DFT results

r²SCAN gives LaAl6 (P4/nbm) a density of states at the Fermi energy of 0.17 per eV per atom.

r²SCAN predicts that YSc₄Rh₂ (P2₁/m, #11) has a heat of formation of -0.54 eV per atom.

r²SCAN predicts that Ni₂CuZn (P4/mmm, #123) has a real dielectric function ε1(633 nm) of -6.4 and an imaginary relative permittivity (2nk) at 633 nm of 19.

r²SCAN gives Y₄ScAl₅ (P4/mmm, #123) an average Bader charge of Y of 1.33 e, an average Bader charge of Sc of 1.29 e and an average Bader charge of Al of -1.32 e.

r²SCAN gives Li₂O₂ (P6̄2m, #189) a dE_g/dP of 5.7 meV/GPa, a calculated volumetric deformation potential of the energy gap of -0.47 eV, a calculated hydrostatic deformation potential of the lowest direct gap (dE/d ln V) of -1.89 eV and an incompressibility K of 82.1 GPa. As measured, Li2O2 (P63/mmc) has a bulk modulus of 94.77 GPa (powder, synchrotron XRD in a diamond anvil cell to 57 GPa).

r²SCAN predicts that W₂Si (I4/mcm, #140) has a mean atomic volume of 14.4 Å³ per atom.

r²SCAN gives Sc₂NiPt₉ (P4/mmm, #123) an electric field gradient Vzz at Sc of -0.19 ×10²¹ V/m², a quadrupole asymmetry parameter for scandium of 0.04, an absolute value of the nuclear quadrupole coupling constant of scandium of 1.03 MHz, a highest pure quadrupole resonance frequency of scandium of 0.221 MHz, an electric field gradient Vzz at Ni of 2.37 ×10²¹ V/m² and a quadrupole asymmetry parameter for nickel of 0.19.

r²SCAN gives Mg4HfPd15 (P4/mmm) a plasma energy ħω_p of 4.39 eV, a r.m.s. Fermi speed of 3.81 ×10⁵ m/s, a resistivity–mean free path product (ρλ) of 12.2 ×10⁻¹⁶ Ω m², a smallest intraband plasma frequency of 3.80 eV, a maximum plasma energy ħω_p of 4.66 eV and a ρ × λ (best axis) of 10.8 ×10⁻¹⁶ Ω m².